DFT results

Rh5GaP (P4/mmm) by HSEsol -> calculated electronic band gap 0.00 eV
TiSi (P2_13) by DFT-HSE06 -> calculated electronic band gap 0.00 eV; vs measured: TiSi (Pnma): band gap = 0 eV (metallic, no gap)
NiPd8In5 (Amm2) by DFT-PBEsol -> calculated electronic band gap 0.00 eV
Pb7SnS8 (Fm-3m) by GW (G0W0 from r2SCAN) -> calculated electronic band gap 0.19 eV
C4HN5 (P2_1/c), biaxial ε∥ = +2.4%, (010) plane by rVV10 -> calculated electronic band gap 3.89 eV
Hf2NiCu3AlGa (P3m1), at 7.5 GPa by DFT-HSE06 -> calculated electronic band gap 0.00 eV
Pb2SiC (R3m), at 1 GPa by HISS -> calculated electronic band gap 0.00 eV
Bi2TeO6 (Cmce), biaxial ε∥ = -3%, (100) plane by DFT-r2SCAN -> calculated electronic band gap 2.11 eV
ZrPt2Mg (P4_2/mmc) by DFT-HSE06 -> calculated electronic band gap 0.00 eV
Ca4PBiS (I4mm), at p = 1 GPa by DFT-HSE06 -> calculated electronic band gap 1.45 eV
C28Cl14O6 (P2_1/c) by PBEsol+D3 -> calculated electronic band gap 0.63 eV
PtNi6Cu (P4/mmm) by PBEsol+DMFT -> calculated electronic band gap 0.00 eV
Zr2Co2Cu (Immm) by PBEsol+DMFT -> calculated electronic band gap 0.00 eV
ordered Sn2BTe0.5Se0.5 (P-6m2) by MS1 -> calculated electronic band gap 0.00 eV
CaV2O6 (C2/m), ε = -1.5% along [010], all other strain components zero by DFT-HSE06 -> calculated electronic band gap 4.49 eV
MgZrSe2 (P63/mmc) by SCAN -> calculated electronic band gap 0.51 eV
Ca3NiMnO6 (R-3c) by DFT-HSE06 (remark: not the ground state) -> calculated electronic band gap 4.06 eV
Na5H4F (R-3m) by DFT (LDA) -> calculated electronic band gap 3.18 eV
Ca2SnO4 (Pbam) by sX-LDA -> calculated electronic band gap 4.16 eV; vs measured: band gap = 5.05 eV
Sc2Te (P-3m1) by DFT-HSE06 -> calculated electronic band gap 0.00 eV
GaAl4N5 (I-4), +1% uniaxial strain along [110] by DFT-HSE06 -> calculated electronic band gap 4.54 eV
MgAgZn2Se4 (C2) by DFT-HSE06 -> calculated electronic band gap 0.00 eV
BaSn2Te3 (P-3m1), P-3m1 order with 17% unlike pairs by r2SCAN0 -> calculated electronic band gap 1.43 eV
ordered Mg0.5Zn0.25Hg0.25Se (Cm), +1% strain applied along the [100] axis by DFT-HSE06 -> calculated electronic band gap 1.94 eV
Ca2VO4 (Pbam), non-spin-polarized by rMS-RPBEl -> calculated electronic band gap 0.00 eV
Ti2CrCN2 (Fmm2), at p = 8 GPa by DFT-PBEsol -> calculated electronic band gap 0.00 eV
Bi2LaAlO6 (P4/mmm) by WC -> calculated electronic band gap 0.00 eV
LaScO3 (Imma) by B1WC -> calculated electronic band gap 5.41 eV; vs measured: LaScO3 (Pnma): band gap = 6.0 eV (onset of optical conductivity)
Sb2O3 (P6_3mc), at p = 12 GPa by GLLB-SC -> calculated electronic band gap 1.46 eV; vs measured: Sb2O3 (phase not stated) at ambient pressure: band gap = 4.2 eV
SrNiPb2 (Cmcm), at 4.5 GPa by DFT-PBEsol -> calculated electronic band gap 0.00 eV
CaCrMnP2 (I-4m2) by DFT-PBEsol -> calculated electronic band gap 0.00 eV
CsInCl3 (Pm-3m) by optB86b-vdW -> calculated electronic band gap 0.00 eV; vs measured: CsInCl3 (charge-ordered distorted double perovskite, I4/m): optical gap = 2.9 eV (300 K, optical absorbance in diamond anvil cell)